Computed values

r²SCAN+rVV10 run on zinc gallate (Imma, No. 74), neutral Ga on the Zn site, simulation box of 28 atoms finished: calculated largest E_g near the Fermi energy = 1.842 eV, calculated E_gap (HOMO-LUMO) = 0.000 eV
HISS run on Mg4HfSnO8 (F-43m), Bi substituting for Sn, 1 in 4 (remark: doubtful) finished: calculated largest E_g near the Fermi energy = 1.999 eV
hybrid DFT (HSE06) run on mullite-type Al4Bi2O9, Cd atom occupying an Al lattice site (6-fold site), site fraction 1/8 (remark: doubtful) finished: calculated largest E_g near the Fermi energy = 3.523 eV, net μ_spin per cell = 0.000 μB, max. atomic spin moment m_s = 0.000 μB
hybrid DFT (HSE06) run on ZnLiBO3 (P-1, No. 2), Ge atom occupying a B lattice site (site 2 of 2), site fraction 1/8 (remark: doubtful) finished: calculated largest E_g near the Fermi energy = 2.122 eV
DFT-LDA run on Cd3MgSeTe3 (Amm2, No. 38), Br atom occupying a Se lattice site, site fraction 1/4 finished: calculated largest E_g near the Fermi energy = 0.502 eV, calculated E_gap (HOMO-LUMO) = 0.000 eV
DSH run on ZnCd2Te3 (P1, No. 1) finished: calculated largest E_g near the Fermi energy = 1.725 eV, calculated E_gap (HOMO-LUMO) = 1.725 eV
DFT-LDA run on CaTiO3 (R-3), neutral Ca-on-Ti antisite, 40-atom cell finished: calculated largest E_g near the Fermi energy = 2.885 eV, calculated E_gap (HOMO-LUMO) = 0.541 eV [lab value: undoped CaTiO3 (perovskite, Pnma): band gap = 3.49 eV (commercial sample)]
hybrid DFT (HSE06) run on AuAsO4 (I-4, No. 82) finished: calculated largest E_g near the Fermi energy = 3.729 eV, calculated E_gap (HOMO-LUMO) = 3.729 eV
hybrid DFT (HSE06) run on SnPb5S3Se3 (P3m1, No. 156), N atom occupying a S lattice site (site 1 of 3), site fraction 1/9 finished: calculated largest E_g near the Fermi energy = 0.573 eV, calculated E_gap (HOMO-LUMO) = 0.000 eV
HSE06+D3(BJ) run on tetradymite-type Bi2Se2Te, Lu atom occupying a Bi lattice site, site fraction 1/14 finished: calculated largest E_g near the Fermi energy = 1.410 eV, calculated E_gap (HOMO-LUMO) = 1.410 eV [lab value: undoped Bi2Se2Te (alloy, R-3m): band gap = 0.25 eV (ARPES at 10-80 K)]
DD-r²SCANH run on pyrite-type zinc peroxide finished: calculated largest E_g near the Fermi energy = 5.786 eV, calculated E_gap (HOMO-LUMO) = 5.786 eV [lab value: ZnO2 (Pa-3): band gap = 4.5 eV (nanostructure, optical measurement)]
DFT-LDA run on Mo2S3Se (Pmc2_1, No. 26) finished: calculated largest E_g near the Fermi energy = 0.781 eV, calculated E_gap (HOMO-LUMO) = 0.781 eV [lab value: Mo2S3Se (alloy, P63/mmc): optical gap = 1.79 eV (1 layer, photoluminescence)]
SOGGA run on TlAgNa2F6 (R3, No. 146) (remark: doubtful) finished: calculated largest E_g near the Fermi energy = 1.827 eV
GAM run on SnSi4 (I-4m2, No. 119) finished: calculated largest E_g near the Fermi energy = 0.406 eV, calculated E_gap (HOMO-LUMO) = 0.406 eV
DFT (PBEsol) run on In3GaAl4As8 (Pm), neutral In-on-Al antisite (site 2 of 4), 32-atom cell finished: calculated largest E_g near the Fermi energy = 0.646 eV, calculated E_gap (HOMO-LUMO) = 0.646 eV
DFT (PBEsol) run on Cd3PbSe4 (Pm, No. 6), As atom occupying a Se lattice site (site 1 of 4), doped with 6.25% arsenic (remark: doubtful: the moment doesn't fit the electron count, so bands are partly filled on this k-mesh) finished: calculated largest E_g near the Fermi energy = 0.247 eV, calculated E_gap (HOMO-LUMO) = 0.000 eV
B1WC run on CaF2 (Fm-3m), Nb substituting for Ca, 1 in 8 finished: calculated largest E_g near the Fermi energy = 6.548 eV, calculated E_gap (HOMO-LUMO) = 1.164 eV, net μ_spin per cell = 1 μB, max. atomic spin moment m_s = 0.773 μB [lab value: undoped CaF2 (Fm-3m): band gap = 12.0 eV (approximate value)]
DFT (r2SCAN) run on Y3O4Cl (Cmcm, No. 63) finished: calculated largest E_g near the Fermi energy = 4.848 eV, calculated E_gap (HOMO-LUMO) = 4.848 eV
DFT (r2SCAN) run on HgCd3Te4 (Pmm2, No. 25), Zn atom occupying a Cd lattice site (site 2 of 2), site fraction 1/12 finished: calculated largest E_g near the Fermi energy = 0.714 eV, calculated E_gap (HOMO-LUMO) = 0.714 eV [lab value: Cd0.75Hg0.25Te (alloy, F-43m): optical gap = 1.03 eV (film, electrodeposited, annealed at 300 C, optical absorption)]
HISS run on Mo2SSe2Te, sheet finished: calculated largest E_g near the Fermi energy = 1.909 eV, calculated E_gap (HOMO-LUMO) = 1.909 eV
DD-RSH-CAM run on PbK2SeTe (P-1, No. 2), Sn atom occupying a Pb lattice site, site fraction 1/6 finished: calculated largest E_g near the Fermi energy = 1.932 eV, calculated E_gap (HOMO-LUMO) = 1.932 eV
DFT (PBEsol) run on GeO2 (Ima2), B substituting for Ge, 1 in 12 (remark: doubtful) finished: calculated largest E_g near the Fermi energy = 2.900 eV [lab value: undoped GeO2 (rutile, P42/mnm): optical gap = 5.35 eV (direct-allowed transition)]
mTASK run on Ga8P5Sb3 (Pm, No. 6), neutral P on the Ga site (site 7 of 8), simulation box of 32 atoms finished: calculated largest E_g near the Fermi energy = 0.816 eV, calculated E_gap (HOMO-LUMO) = 0.816 eV
DFT (r2SCAN) run on Rb2HfF6 (P-3m1) finished: calculated largest E_g near the Fermi energy = 8.055 eV, calculated E_gap (HOMO-LUMO) = 8.055 eV
hybrid DFT (HSE06) run on fergusonite yttrium niobate (C2/c, No. 15), Bi atom occupying an Y lattice site, site fraction 1/4 finished: calculated largest E_g near the Fermi energy = 4.395 eV, calculated E_gap (HOMO-LUMO) = 4.395 eV [lab value: undoped YNbO4 (monoclinic fergusonite, C2/c): band gap = 4.55 eV (powder, UV-vis diffuse reflectance)]
DFT-LDA run on InSiTe3 (P-31m, No. 162) finished: calculated largest E_g near the Fermi energy = 0.334 eV, calculated E_gap (HOMO-LUMO) = 0.334 eV
r²SCAN+rVV10 run on Al2PBi (I-42d, No. 122), O atom occupying a P lattice site, site fraction 1/8 finished: calculated largest E_g near the Fermi energy = 0.364 eV, calculated E_gap (HOMO-LUMO) = 0.000 eV
hybrid DFT (HSE06) run on AgInGa4Te8 (C2) finished: calculated largest E_g near the Fermi energy = 0.929 eV, calculated E_gap (HOMO-LUMO) = 0.929 eV
hybrid DFT (HSE06) run on Zn3CdMg2O6 (Pm, No. 6), neutral Mg vacancy (site 1 of 2), simulation box of 24 atoms finished: calculated largest E_g near the Fermi energy = 1.331 eV, calculated E_gap (HOMO-LUMO) = 0.264 eV, net μ_spin per cell = 2 μB, max. atomic spin moment m_s = 0.464 μB
hybrid DFT (HSE06) run on RbLiTe (P4/nmm), neutral O interstitial, 48-atom cell finished: calculated largest E_g near the Fermi energy = 2.904 eV, calculated E_gap (HOMO-LUMO) = 2.904 eV
hybrid DFT (HSE06) run on hexagonal InGaO3 (P63/mmc), Fe substituting for In, 1 in 6 finished: calculated largest E_g near the Fermi energy = 3.283 eV, calculated E_gap (HOMO-LUMO) = 3.283 eV, net μ_spin per cell = 5 μB, max. atomic spin moment m_s = 4.264 μB [lab value: undoped InGaO3 (β-Ga2O3 type, C2/m): band gap = 3.3 eV (approximate)]
hybrid DFT (HSE06) run on V3TiO8 (Pm, No. 6), Cr atom occupying a vanadium lattice site (site 1 of 3), site fraction 1/6 (remark: doubtful) finished: calculated largest E_g near the Fermi energy = 2.160 eV